DFT results

With r2SCAN+U ΔSCF, scaled to measurement, we obtain for Y2BeO4 (space group Pnma, #62) an estimated lowest 4f→5d absorption energy of Ce³⁺ of 3.07 eV. With PBEsol ΔSCF, scaled to measurement, we obtain for Ca3PbSe4 (space group Pmmm) an estimated lowest 4f→5d absorption energy of Ce³⁺ of 2.88 eV. Calculations on CaY2O4 (space group Fd-3m) with r2SCAN+U ΔSCF, scaled to measurement yield an estimated lowest 4f→5d absorption energy of Ce³⁺ of 2.73 eV. With PBEsol ΔSCF, scaled to measurement, we obtain for SrY2F8 (space group C2/m, #12) an estimated lowest 4f→5d absorption energy of Ce³⁺ of 3.97 eV. With r2SCAN+U ΔSCF, scaled to measurement, we obtain for BaLaGaO4 (space group P2_12_12_1, #19) an estimated lowest 4f→5d absorption energy of Ce³⁺ of 3.25 eV. With r2SCAN+U ΔSCF, scaled to measurement, we obtain for CaMgS2 (space group P3m1, #156) an estimated lowest 4f→5d absorption energy of Ce³⁺ of 2.81 eV. With r2SCAN+U ΔSCF, scaled to measurement, we obtain for BaMg2Ga2N4 (space group Cm) an estimated lowest 4f→5d absorption energy of Ce³⁺ of 2.35 eV. Calculations on Sr2BN2I (space group P2_1/m, #11) with r2SCAN+U ΔSCF, scaled to measurement yield an estimated lowest 4f→5d absorption energy of Ce³⁺ of 2.76 eV. Calculations on alpha-YPS (space group P-1, #2) with r2SCAN+U ΔSCF, scaled to measurement yield an estimated lowest 4f→5d absorption energy of Ce³⁺ of 3.67 eV. With r2SCAN+U ΔSCF, scaled to measurement, we obtain for Cs3Sr2Br7 (space group I4/mmm, #139) (remark: in a strongly distorted host) an estimated lowest 4f→5d absorption energy of Ce³⁺ of 3.51 eV. Calculations on La2Si3O9 (space group P-1, #2) with r2SCAN+U ΔSCF, scaled to measurement yield an estimated lowest 4f→5d absorption energy of Ce³⁺ of 3.55 eV. Calculations on YSeBr (space group Pmmn, #59) with PBEsol ΔSCF, scaled to measurement yield an estimated lowest 4f→5d absorption energy of Ce³⁺ of 3.20 eV. With r2SCAN+U ΔSCF, scaled to measurement, we obtain for triclinic gadolinium disilicate an estimated lowest 4f→5d absorption energy of Ce³⁺ of 3.64 eV. With r2SCAN+U ΔSCF, scaled to measurement, we obtain for BaCaCl4 (space group P2/c, #13) an estimated lowest 4f→5d absorption energy of Ce³⁺ of 3.72 eV. With r2SCAN+U ΔSCF, scaled to measurement, we obtain for Gd2ZrO5 (space group P2_1/c, #14) an estimated lowest 4f→5d absorption energy of Ce³⁺ of 2.85 eV. With r2SCAN+U ΔSCF, scaled to measurement, we obtain for LaTeI (space group Pmmn, #59) an estimated lowest 4f→5d absorption energy of Ce³⁺ of 2.70 eV.